First-principles data

PBEsol+DMFT at 600 K, paramagnetic predicts that layered Li2MnO3 (C2/m) (double counting: following, kelvin: 600) has a PM-phase electronic gap within DMFT of 2.5 eV, a largest PM-state long-lived site magnetic moment along one axis calculated with DMFT of 2.9 μ_B and a maximum root-mean-square z component of the instantaneous local moment in DMFT of 3.15 μ_B. Experiment gives Li2MnO3 (C2/m) a band gap of 2.17 eV (powder, diffuse reflectance).
r2SCAN+rVV10 gives Cs4CuHgO4 (C2/c) a volume of 26.8 Å³/atom.
r2SCAN+rVV10 gives K2PdBr5 (P4/mmm) a DOS at EF of 0.172 per eV per atom.
PBE gives La2O2Se (P21/m) a volume of 22.3 Å³/atom. As measured, La2O2Se (P-3m1) has a volume of 20.44 Å³/atom (diffraction).
HSE06 gives Li3FeSe2I2 (P-4m2) a ΔEf of -1.07 eV atom⁻¹.
r2SCAN predicts that Cd2AlSbO6 (P21/c) has a density of 7.17 g/cc, a decomposition energy ΔEd (compound minus competing phases) of 23 meV atom⁻¹ and an energy of cohesion of 4.44 eV atom⁻¹.
r2SCAN gives MnRhIr (P4/mmm) a density of 14.18 g/cc, a decomposition energy ΔEd (compound minus competing phases) of 17 meV atom⁻¹, an energy of cohesion of 5.57 eV atom⁻¹ and a DOS at EF of 0.79 per eV per atom.
HSE06 predicts that Cs5AuSe2 (Cm) has a volume of 50.8 Å³/atom.
r2SCAN+U predicts that FeClF2 (P4/mmm) has a net spin moment of 0.00 μB/atom.
r2SCAN gives Fe3O4F (Cc) a density of 5.04 g/cc, a decomposition energy ΔEd (compound minus competing phases) of 63 meV atom⁻¹ and an energy of cohesion of 5.06 eV atom⁻¹.
r2SCAN gives CaHfN2 (P4/nmm) a density of 6.52 g/cc, a decomposition energy ΔEd (compound minus competing phases) of 202 meV atom⁻¹ and an energy of cohesion of 6.12 eV atom⁻¹.
r2SCAN predicts that Dy2MgSi2 (P4/mbm) (remark: 4f levels left out) has a calculated electronic band gap of 0.00 eV.
r2SCAN predicts that Sc2NiB2 (Immm) has a density of 4.64 g/cc, a decomposition energy ΔEd (compound minus competing phases) of 238 meV atom⁻¹, an energy of cohesion of 5.51 eV atom⁻¹ and a DOS at EF of 0.43 per eV per atom.
HSE06 predicts that AgSbCl6 (R-3) has a calculated electronic band gap of 2.17 eV.
r2SCAN gives MnB3 (C2/m) a net spin moment of 0.00 μB/atom.
r2SCAN gives YPt5P (P4/mmm) a ΔEf of -0.87 eV atom⁻¹.